| formula | symmetry | case | theory | result | experimental value |
|---|---|---|---|---|---|
| TiZr2S2Se4 | C2/m | - | rVV10 | atomic volume 23.9 Å3/atom | - |
| Ca-Mg-Pd compound Ca2MgPd2 | Immm | biaxially strained by +2.4% in the (001) plane | HSEsol | theoretical band gap Eg 0.00 eV | - |
| Cd3Zn3Te5Se | Cm | on the lattice of Pb3Zn3Te5Se | SCAN | theoretical Eg (direct) 0.812 eV | - |
| Ga-Sn compound Ga5Sn | Cmmm | - | PBEsol | atomic volume 19.4 Å3/atom | - |
| Mo2SiGe3 | Cm | - | PBEsol | transverse wave speed cT in a polycrystalline solid 4.321 km s⁻¹; Debye temperature derived from elastic moduli 581.8 K | - |
| GaAl2N3 (gallium aluminum nitride) | I4/mmm | biaxially strained by -1.6% in the (001) plane | ωB97X | theoretical Eg (direct) 10.19 eV | GaAl2N3 (alloy, P63mc): band gap = 4.87 eV (film, optical transmittance and reflectance) |
| VRh | Cmmm | +4.5% biaxial strain in the (100) plane | PBEsol+SOC | density of electronic states g(E) within roughly 0.2 eV on either side of the Fermi level 0.846 states/eV per atom; average electron speed at the Fermi level 2.363 10⁵ m/s | - |
| Ti-Pd-Ni-Sn compound TiPdNiSn | F-43m | - | r2SCAN | atomic volume 15.3 Å3/atom | - |